Compound  Symmetry  Case  Functional  Remark  Result  observed
Li3FeF6 (lithium hexafluoroferrate)  R-3, #148  -  r²SCAN  -  net spin moment 0.00 μB/atom  -
KIn4S5  C2/m  -  r²SCAN  -  net spin moment 0.00 μB/atom  -
rock-salt scandium antimonide  -  spin-restricted  r²SCAN  -  formation energy from the elements -1.12 eV per atom  ScSb (Fm-3m): formation enthalpy -224 kJ/mol (298 K, direct synthesis calorimetry)
Ag2Cu2O8PbPd2  Fmmm, #69  -  r²SCAN  the magnetic order is undecided  maximum local magnetic moment 0.49 Bohr magnetons; magnetisation μ0M 0.04 T; absolute value of the spin polarization at EF 23 %; energy by which FM order is favored over the best competing order -1.3 meV per magnetic atom  -
IrRuZn2  Fm-3m, #225  -  r²SCAN  -  volume 13.5 A^3/atom  -
Rb3BiF6  I4/m  -  r²SCAN  -  mass per unit volume 4.42 g cm⁻³; energy relative to competing phases 29 meV/atom; crystal binding energy relative to isolated atoms 3.79 eV per atom  -
As4Rb2Rh3V  Cmme, #67  -  r2SCAN+rVV10  -  formation energy from the elements -0.65 eV per atom  -
Hf3Co4Si4  Immm  -  PBE  -  formation energy from the elements -0.80 eV per atom  -
As2Ba2Cd  Cmc2_1, #36  -  r²SCAN  -  mass per unit volume 5.42 g cm⁻³; energy relative to competing phases -70 meV/atom; crystal binding energy relative to isolated atoms 3.34 eV per atom  -
B3MoP5  P3m1, #156  compare: mixture  PBEsol  -  PBEsol equilibrium volume 12.96 A^3/atom; PBEsol formation energy -0.456 eV per atom  -
Cl6CrTlV  C2/m, #12  -  r2SCAN+U  -  maximum local magnetic moment 2.68 Bohr magnetons; magnetisation μ0M 0.00 T; energy by which FM order is favored over the best competing order -57.6 meV per magnetic atom  -
AgBO4Si  R-3m, #166  -  r2SCAN+rVV10  -  volume 11.3 A^3/atom  -